DFT results

Nb3SeTe8 (C2/m), +3.38% [100]/[010] shear strain / r²SCAN / electronic density of states near the Fermi level (within about 0.4 eV): 0.636 states/eV per atom
CsHBrI (Pm) / GW (G0W0 from HSE06) / theoretical bandgap: 6.4 eV
TaIr7 (Fm-3m) / SevenNet-0 (machine-learned potential) / lowest optical phonon frequency at Γ (imaginary shown as negative): 55.61 1/cm
WAlO4 (Cmmm), biaxially strained by +3.6% in the (010) plane / MACE-MPA-0 (machine-learned potential) (remark: doubtful: it relaxed to a cell whose proportions differ from the given one's by over 8%) / atomic volume: 11 Å³/atom; vs observed: unstrained WAlO4 (C2/m): volume 9.78 Å³/atom (diffraction)
Sr2GeSe4 (P2_1/m) / r²SCAN / atomic volume: 29 Å³/atom; vs observed: Sr2GeSe4 (Ama2): volume 28.70 Å³/atom (diffraction)
Zn2Ge2P2SbAs (P1) / HSE / Γ-point frequency of the computational cell's topmost phonon branch: 375.7 1/cm / alloy formation enthalpy from the Cc parent compounds ZnGePAs and ZnGePSb: 11.54 meV atom⁻¹
MgYSn2 (P4/mmm), +0.75% [001]/[110] shear strain / PET-OMat-S (machine-learned potential) / elastic strain energy: 0.110 meV atom⁻¹ / stress in shear: 0.183 GPa
In7P4As2Sb (R3m) / PET-OMat-S (machine-learned potential) / polycrystalline shear modulus in the Voigt-Reuss-Hill approximation: 26.58 GPa / Young's modulus (Voigt–Reuss–Hill average): 67.76 GPa / elastic stiffness c11: 88.90 GPa / elastic stiffness c12: 31.83 GPa / elastic stiffness c13: 27.45 GPa / elastic stiffness c33: 99.45 GPa
CoPdB2 (Amm2) / WC / electronic density of states near the Fermi level (within about 0.2 eV): 0.519 states/eV per atom / average Fermi velocity: 3.403 10⁵ m/s
ScIn2S4Br (C2/m), fixed ScBi2S4Br cell / GGA-PBEsol (remark: doubtful: it relaxed to a cell whose proportions differ from the given one's by over 8%) / lowest optical phonon frequency at Γ (imaginary shown as negative): -119.9 1/cm
YScF6 (Fm-3m) / GGA-PBEsol / bulk modulus B: 86 GPa
Nb6MoW2Pt3 (Immm) / PET-OMat-S (machine-learned potential) / polycrystalline shear modulus in the Voigt-Reuss-Hill approximation: 38.98 GPa / Young's modulus (Voigt–Reuss–Hill average): 110.1 GPa / VRH Poisson's ratio: 0.413 / longitudinal acoustic velocity (polycrystalline average): 4.489 km s⁻¹ / isotropic aggregate V_S: 1.730 km s⁻¹ / Θ_D (elastic): 226.8 K
AgTaTe3 (Cmcm) / BLYP (remark: doubtful: it includes the strain energy of another functional's geometry) / formation energy from the elements: 0.0 eV/atom
SrRuNi (Imma) / GGA-PBEsol / formation energy from the elements: 0.2 eV/atom
HfNbCu (P4/nmm), fixed HfMoCu cell / HSE / theoretical bandgap: 0.0 eV
YScCSe (P-3m1) / HSE / atomic volume: 18 Å³/atom
CsLi2Bi (Pmmn) / SevenNet-0 (machine-learned potential) / atomic volume: 33 Å³/atom
Sr2TaO4 (I4/mmm), at 2 GPa / r2SCAN+rVV10 / electronic density of states near the Fermi level (within about 0.2 eV): 0.345 states/eV per atom
ordered Ga0.75Al0.25N (I-42m), uniaxial strain ∥ [001]: -3% / AM05 / theoretical bandgap: 2.4 eV; vs observed: Ga0.75Al0.25N (alloy, amorphous): optical gap 4.1 eV (film, from transmission cutoff near 300 nm, UV-visible transmission)
PtZnAg2 (P-6m2), fixed PtAuAg2 cell / r²SCAN / electronic density of states near the Fermi level (within about 0.2 eV): 0.353 states/eV per atom / ħω_p (directional average): 7.151 eV / ħω_p,ab: 7.927 eV / intraband plasma frequency ω_p (E ∥ c): 5.266 eV / direction-averaged ρλ: 9.404 10⁻¹⁶ Ω m² / product of resistivity and electron mean free path in the ab plane: 7.608 10⁻¹⁶ Ω m²
CaTeF6 (C2/m) / HSE / bulk modulus B: 21 GPa
Sc2RuNi (P4/mmm) / GGA-PBEsol (remark: without LO-TO splitting) / top zone-centre optical mode: 322 1/cm
Ba2AgP (R3m) / SCAN / atomic volume: 38 Å³/atom
Cd2Mg2STe2Se (Amm2) / GLLB-SC / hole effective mass (harmonic mean over directions): 0.441 m0